Simulation summary

* orthorhombic Rh5Mg [Cmmm]: r²SCAN lattice parameter along the a axis 3.815 Å, lattice constant b 11.66 Å, lattice constant c 3.797 Å, mass per unit volume 10.60 g cm⁻³, mean nearest-neighbour distance 2.666 Å
* chalcopyrite ZnSnAs2 [I-42d], +1% (001) biaxial strain: HSE lattice parameter along the a axis 5.943 Å, lattice constant c 11.68 Å, mass per unit volume 5.378 g cm⁻³, mean nearest-neighbour distance 2.528 Å, shortest Sn–X distance (X in the first shell) 2.624 Å, longest center-to-vertex distance in the Sn coordination polyhedron 2.624 Å [lab value: unstrained ZnSnAs2 (I-42d): a = 5.851, c = 11.703 Å (experimental value quoted from earlier work); unstrained ZnSnAs2 (chalcopyrite, I-42d): density 5.53 g/cm³ (pycnometric)]
* trigonal Rb3HCl2 [P-3m1]: r²SCAN lattice parameter along the a axis 4.547 Å, lattice constant c 11.19 Å, mass per unit volume 2.721 g cm⁻³, mean nearest-neighbour distance 3.193 Å
* tetragonal LaRuIn5 [P4/mmm]: r²SCAN lattice parameter along the a axis 4.700 Å, lattice constant c 7.679 Å, mass per unit volume 7.969 g cm⁻³, mean nearest-neighbour distance 2.926 Å
* orthorhombic Pb2OFI [Cmme]: HSE lattice parameter along the a axis 5.932 Å, lattice constant b 13.74 Å, lattice constant c 5.969 Å, mass per unit volume 7.871 g cm⁻³, mean nearest-neighbour distance 2.613 Å, mean I–neighbor distance (20 nearest neighbors) 3.931 Å
* SrAgSi [I-4m2]: r²SCAN lattice parameter along the a axis 4.459 Å, lattice constant c 15.17 Å, mass per unit volume 4.923 g cm⁻³, mean nearest-neighbour distance 2.750 Å
* rhombohedral Sn4SSeTe2 [R3m], +1.2% (11-20) biaxial strain: r²SCAN lattice parameter along the a axis 4.365 Å, lattice constant c 44.06 Å, mass per unit volume 5.817 g cm⁻³, mean nearest-neighbour distance 2.934 Å, shortest Se–X distance (X in the first shell) 2.876 Å, longest center-to-vertex distance in the Se coordination polyhedron 3.280 Å
* Sc2Zr2CoNiZn2 [I4mm], at 2 GPa: r²SCAN lattice parameter along the a axis 4.529 Å, lattice constant c 13.08 Å, mass per unit volume 6.448 g cm⁻³, mean nearest-neighbour distance 2.733 Å, shortest Ni–X distance (X in the first shell) 2.719 Å, longest center-to-vertex distance in the Ni coordination polyhedron 2.757 Å